First-principles data

| crystal | symmetry | case | theory | remark | result | experiment |
|---|---|---|---|---|---|---|
| rhombohedral MnCo₄Ga₃ | R3̄m | -3.6% (0001) biaxial strain | DFT-PBEsol | - | magnetic moment 0.5 μB/atom | - |
| tetragonal Fe₂Co₃Pt | P4mm | - | DFT-PBEsol | doubtful: it relaxed to a cell whose proportions differ from the given one's by over 8% | N(E) within ~0.2 eV of EF 0.903 states/eV per atom; electron spin polarization in an energy window around EF -62.17 %; GH 91.12 GPa; isotropic Young's modulus in the Voigt–Reuss–Hill (VRH) scheme 241.1 GPa; elastic tensor component C11 336.9 GPa; elastic tensor component C12 143.7 GPa | - |
| tetragonal Ca₂Au | I4/mmm | - | DFT-PBEsol | - | resistivity ρ at 300 K 12 uOhm cm | - |
| ZnCdAl4O8 | C2/m | - | HISS | - | theoretical electronic band gap 5.6 eV | - |
| trigonal TiSi₃C₄ | P3m1 | uniaxial strain ε = +1.6% along [0001] | DFT-r2SCAN | - | theoretical lowest direct band-gap energy E_dir 1.538 eV | - |
| cubic ordered In₀.₂₅Al₀.₇₅Sb | P4̄3m | pressurized to 3 GPa | DFT-PBEsol | without LO-TO splitting | highest phonon wavenumber at q = 0 (without LO–TO splitting) 339 1/cm | - |
| trigonal MgCd₂Zn₃S₆ | P3m1 | - | DFT-r2SCAN | - | mh* (harmonic average over directions) 0.618 m_e | - |
| FeB-type TiSi | Pnma | - | TPSS | - | N(E) within ~0.2 eV of EF 0.293 states/eV per atom | - |
| orthorhombic Ru₃Al₂Si | Cmmm | - | DFT-HSE06 | - | Debye temperature from elastic wave velocities 580.1 K | - |
| GaAl3As2Sb2 | P3m1 | +1.12% shear strain between [0001] and [11-20] | r2SCAN+rVV10+SOC | - | strain energy per atom 0.292 meV atom⁻¹; σ_shear 0.323 GPa | - |
| tetragonal ordered Ga₀.₆Al₀.₄Sb | I4̄m2 | - | DFT (LDA) | - | atomic volume 28 Å3/atom | - |
| HfIn3N4 | Pm-3m | +0.8% biaxial strain in the (110) plane | GFN1-xTB (tight binding) | - | strain energy per atom 1.370 meV atom⁻¹; average in-plane normal stress (+ tensile, − compressive) 1.797 GPa | - |
| cubic Ba₂GaTaO₆ | Fm3̄m | - | MACE-MPA-0 (machine-learned potential) | without LO-TO splitting | highest phonon wavenumber at q = 0 (without LO–TO splitting) 743 1/cm | - |
| K2NaSbS2Se2 | Fmm2 | - | DFT-PBEsol | - | total (electronic + ionic) dielectric constant 9 | - |
| tetragonal ordered Ta₁.₅Nb₀.₅Mo | P4/mmm | - | DFT-HSE06 | - | B0 222 GPa | - |
| orthorhombic ordered Cd₀.₁₂₅Zn₀.₈₇₅Se₀.₂₅Te₀.₇₅ | Pmm2 | +1.6% (010) biaxial strain | DFT-r2SCAN | - | strain energy per atom 4.256 meV atom⁻¹; average in-plane normal stress (+ tensile, − compressive) 1.514 GPa | - |
| 10H-SiC | P3m1 | - | DFT-HSE06 | - | theoretical lowest direct band-gap energy E_dir 4.152 eV | SiC (3C, F-43m): smallest direct gap = 6.0 eV (298 K) |
| orthorhombic MgPtO₃ | Cmcm | - | DFT-HSE06 | without LO-TO splitting | highest phonon wavenumber at q = 0 (without LO–TO splitting) 754 1/cm | - |
| zincblende AgBr | - | - | DFT (LDA) | - | atomic volume 28 Å3/atom | AgBr (Fm-3m): volume = 24.04 Å³/atom (diffraction) |
| 2H beta-GaSe | - | -1% (101̄0) biaxial strain | r2SCAN+D3(BJ) | - | atomic volume 24 Å3/atom | unstrained GaSe (P63/mmc): volume = 24.13 Å³/atom (diffraction) |
| B19 WIr | - | -1.5% (010) biaxial strain | DFT-r2SCAN | - | a 4.390 Å; cell length b 2.791 Å; lattice constant c 4.754 Å; density 21.44 g/cc; mean NN distance 2.696 Å; shortest bond length from Ir to its first coordination sphere 2.696 Å | WIr (Pmma): a = 4.452, b = 2.76, c = 4.811 Å (diffraction, on the paper's own axes) |
| tetragonal ScGaAlN₃ | I4mm | uniaxial strain ε = -1.6% along [001] | rSCAN | - | theoretical lowest direct band-gap energy E_dir 1.220 eV | - |
| tetragonal YPd₂B₂C | I4/mmm | - | DFT-r2SCAN | - | atomic volume 13 Å3/atom | - |
| monoclinic Li₄H₂O₂BrCl | Pm | - | SevenNet-l3i5 (machine-learned potential) | - | atomic volume 13 Å3/atom | - |
| tetragonal AgInAt₄ | I4̄ | -1.6% (001) biaxial strain | DFT-r2SCAN | - | lowest zone-centre optic mode frequency (negative when imaginary) 21.24 1/cm; average high-frequency dielectric constant 5.075; n_avg (long-wavelength limit, mean over directions) 2.253 | - |
| Ti3CoRh2 | P4/mmm | - | PET-OMat-S (machine-learned potential) | - | atomic volume 14 Å3/atom | - |
| trigonal ordered Hf₀.₇₅Zr₀.₂₅Se₂ | P3̄m1 | pressurized to 2 GPa | DFT (LDA) | doubtful: the gap is so narrow that the bands may be crossed or inverted | theoretical lowest direct band-gap energy E_dir 0.865 eV | - |
| trigonal HfV₂C₃ | P3̄m1 | - | DFT-r2SCAN | - | atomic volume 10 Å3/atom | - |
| tetragonal ordered AgCl₀.₇₅Br₀.₂₅ | I4̄2m | uniaxial [001] strain of +1.5%, laterally clamped | DFT-r2SCAN | - | mean NN distance 2.619 Å; shortest bond length from Ag to its first coordination sphere 2.605 Å; distance from Ag to its farthest first-shell neighbor 2.713 Å | - |
| monoclinic ordered Ga₀.₂Al₀.₈As | Cm | - | DFT-r2SCAN | - | a 13.31 Å; cell length b 4.017 Å; lattice constant c 9.830 Å; density 4.011 g/cc; mean NN distance 2.457 Å; β angle of the conventional unit cell 119.5 ° | - |
| WAlO4 | P21/c | - | HSEsol | doubtful: a missing or small moment may come from starting with too little spin, or none | theoretical electronic band gap 0.0 eV | - |
| cubic CuSnBi | F4̄3m | pressurized to 3 GPa | CHGNet 0.3.0 (machine-learned potential) | - | lowest zone-centre optic mode frequency (negative when imaginary) 62.82 1/cm | - |